Simulation summary

In2S2Se [C2] was studied in PET-OMat-S (machine-learned potential), where its average volume per atom equals 24.2 Å³ per atom. The (11-20) surface of hafnium tungsten nitride (HfWN2) [P-6m2] (4.4 Å thick film) was studied in PET-MAD-S 1.6 (machine-learned potential), where its E_surf equals 2.69 J m-2. Within PET-OMat-S (machine-learned potential), InVO3 [R3c] is found to have an incompressibility of 172 GPa. Within r²SCAN, the Ru-Rh compound RuRh [C2/m] is found to have a density of states within about 0.2 eV of the Fermi energy of 1.103 states/eV per atom and an average band velocity magnitude at EF of 4.286 10⁵ m/s. Within HSE06@PBE, a freestanding sheet of BiSb3Se6 [Cm] (number of layers: 2) is found to have a theoretical Eg (direct) of 0.749 eV. A mercury-on-silver substitution (HgAg) in silver aluminum selenide (AgAlSe2) [I212121] ((100)-oriented, in-plane biaxial strain of -1.5%, 1 of 8 sites doped) was studied in r²SCAN, where its ΔE_sub equals 1.22 eV. scheelite-type HfGeO4 was studied in PBE, where its length of lattice vector a equals 4.900 Å and its cell parameter along the c axis equals 10.64 Å. When HfGeO4 (I41/a) is measured, a = 4.862, c = 10.497 Å. A neutral vacancy on the boron sublattice (VB) in AlB2-type MnB2 [P6/mmm] (Mn-rich limit, 24-atom supercell) was studied in PET-OMat-S (machine-learned potential), where its energy of formation equals -0.03 eV. Within PBE, a (0 0 1)-oriented body-centered tetragonal In surface (10.8 Å thick film) (remark: doubtful: it includes the strain energy of another functional's geometry) is found to have an E_surf of 0.37 J m-2. In the lab, In (I4/mmm) shows a mean surface energy of 0.63 J/m² (generally measured just below melting point). Within HSE06@PBE, the (0 1 0) surface of cadmium zinc oxide (CdZnO2) [Pmc21] (18.2 Å thick film) is found to have an electron affinity χ of 5.42 eV. A (110) film of HgTe (about 12 Å thick, with Se for the outermost Te) was studied in PBE, where its electron affinity χ equals 4.80 eV. Within PBEsol, the (1 1 0) surface of hafnium titanium nitride (HfTiN2) [P4/mmm] (4.4 Å thick film) is found to have a workfunction of 2.08 eV.